## RhTeS2 [C2/m]
N12 results
mean density of states in a window of roughly ±0.2 eV centred on EF: 0.306 states/eV per atom
average Fermi velocity: 5.983 10⁵ m/s
isotropic shear modulus μ (Hill approximation): 14.56 GPa
E_VRH: 41.60 GPa
ν (Hill average): 0.428
longitudinal acoustic velocity (polycrystalline average): 4.406 km s⁻¹

## Cu4MnSe4 [I-42m]
PET-OMat-S (machine-learned potential) results
bulk modulus: 62 GPa

## MgTiRhTl [F-43m]
r²SCAN results
E_form: -0.2 eV per atom

## Ti4NO [P2/m]
MACE-MPA-0 (machine-learned potential) results
bulk modulus: 193 GPa

## B2 NiMn [Pm-3m], +0.8% uniaxial strain along [110]
PBEsol+DMFT results
largest long-lived d-shell local moment in the paramagnetic state: 3.641 μB
maximum instantaneous local moment of a d shell: 3.773 μB

## rhombohedral SrMgS2O8 [R-3, No. 148]
r2SCAN+D3(BJ) results
cell volume per atom: 12 Å³ per atom

## rhombohedral ordered Ba0.8Ca0.2Te [R-3m, No. 166]
r2SCAN+SOC results
calculated Eg: 1.6 eV

## cubic Mg2AuAg [Fm-3m, No. 225]
HSEsol+SOC results
mean density of states in a window of roughly ±0.2 eV centred on EF: 0.238 states/eV per atom
average Fermi velocity: 13.95 10⁵ m/s

## WMo3S8 [P-6m2], +1.12% shear strain between [1-100] and [0001]
HSE06+D3(BJ) results
calculated Eg: 1.2 eV

## hexagonal Sc5C3N [P63mc, No. 186], +3% shear strain between [0001] and [1-100]
HSE results
calculated Eg: 0.7 eV

## hexagonal BaCuSn [P63/mmc, No. 194]
r²SCAN results
second-order elastic constant C33: 64.91 GPa
second-order elastic constant C44: 21.00 GPa
ν (Hill average): 0.324
longitudinal acoustic velocity (polycrystalline average): 3.377 km s⁻¹
isotropic aggregate VS: 1.725 km s⁻¹
Debye temperature from elastic constants: 184.8 K

## tetragonal VMoN [P4/nmm, No. 129]
HISS results
calculated Eg: 0.0 eV

## tetragonal ordered InAs0.8Sb0.2 [I-4m2, No. 119]
r2SCAN+D3(BJ)-ATM results
cell volume per atom: 29 Å³ per atom

## orthorhombic Na2TiSe3 [Imm2, No. 44]
optB88-vdW results
calculated minimum direct band gap: 1.715 eV

## orthorhombic InGaAl2P4 [Amm2, No. 38], +0.5% biaxial strain in the (001) plane
HSE results
calculated minimum direct band gap: 2.198 eV

## HfIr2Ga [I4/mmm], -1.6% biaxial strain in the (001) plane
r²SCAN results
remark: without LO-TO splitting
highest Γ-point phonon frequency: 208 cm-1

## LaAlCl6 [Fm-3m]
PBEsol+SOC results
lowest optical phonon frequency at Γ (imaginary shown as negative): -41.43 cm-1

## zircon-type YVO4, at 6 GPa
r²SCAN results
cell volume per atom: 13 Å³ per atom
experiment: YVO4 (I41/amd) at ambient pressure: volume = 13.28 Å³/atom (diffraction)

## Y2SbTe [R-3m]
r²SCAN results
mean density of states in a window of roughly ±0.2 eV centred on EF: 0.393 states/eV per atom
average Fermi velocity: 6.753 10⁵ m/s
isotropically averaged Drude plasma energy: 4.409 eV
unscreened plasma energy in the basal plane: 4.528 eV
Drude plasma frequency for light polarized along c: 4.160 eV
orientation-averaged ρλ product: 19.08 10⁻¹⁶ Ω m²

## orthorhombic Li2GeSe3 [Imm2, No. 44]
PET-MAD-S 1.6+D3(BJ) (machine-learned potential) results
remark: without LO-TO splitting
highest Γ-point phonon frequency: 381 cm-1

## orthorhombic TbGeBi [Cmcm, No. 63]
SevenNet-l3i5 (machine-learned potential) results
bulk modulus: 62 GPa

## rhombohedral Ge4SF6 [R3, No. 146], at 3 GPa
HSE06+D3(BJ) results
cell volume per atom: 16 Å³ per atom

## monoclinic SrH2PbO2BrCl [Cm, No. 8]
r²SCAN results
calculated minimum direct band gap: 3.826 eV

## LaAgOSe [P4/nmm], +1% uniaxial strain along [001]
DD-RSH-CAM+SOC results
calculated minimum direct band gap: 2.456 eV